Computed values

1. dicesium trisulfide (Cs2S3) [Cmc21, No. 36]: r²SCAN+D3(BJ) hole mass (harmonic mean over directions) 3.754 m_e
2. NaCl-type holmium phosphide: SevenNet-l3i5 (machine-learned potential) (remark: not the ground state) volume 22 Å³ per atom [experiment: volume 22.26 Å³/atom (diffraction)]
3. pre-perovskite PbTiO3 [I4/m], +3.6% biaxial strain in the (001) plane, other dimensions held: SevenNet-l3i5 (machine-learned potential) energy relative to the unstrained cell 9.700 meV/atom, mean in-plane stress, positive in tension 2.424 GPa
4. Fe3Mn3HfSiGe5 [P2, No. 3], (100) plane strained biaxially by -0.8%: AM05 density of states within about 0.4 eV of the Fermi level 0.723 states/eV per atom, spin polarisation near the Fermi level -25.71 %, largest spin moment on one atom 1.706 μB
5. KLaHf2O6 [P4/mmm]: DFT-PBE mean electron effective mass 0.56 electron masses
6. Zr5CN4 [I4/m]: DFT-PBE volume 12 Å³ per atom
7. CuNa3Cl4 [P-43m, No. 215]: MACE-MPA-0 (machine-learned potential) volume 28 Å³ per atom
8. Cu3ScS3 [R-3, No. 148]: DFT-PBEsol mean electron effective mass 0.83 electron masses
9. CuPF4 [Cmmm, No. 65], under 8 GPa: DFT-PBEsol (remark: doubtful) lattice constant a 6.480 Å
10. TaRuBa2O6 [P4/mmm, No. 123], (001) plane strained biaxially by +3%: DFT-HSE06 net magnetic moment 0.1 μB per atom
11. ferroelectric sodium nitrite, -1.6% axial strain in the [001] direction: DFT-PBEsol lowest optical phonon at the zone centre (negative if imaginary) 129.7 cm⁻¹, mean electronic relative permittivity 2.289, long-wavelength refractive index (mean over directions) 1.513 [experiment: unstrained NaNO2 (orthorhombic, Imm2): refractive index 1.354 (at 589 nm, least principal value)]
12. CrFe2Si [Fm-3m]: DFT-PBEsol formation energy -0.3 eV per atom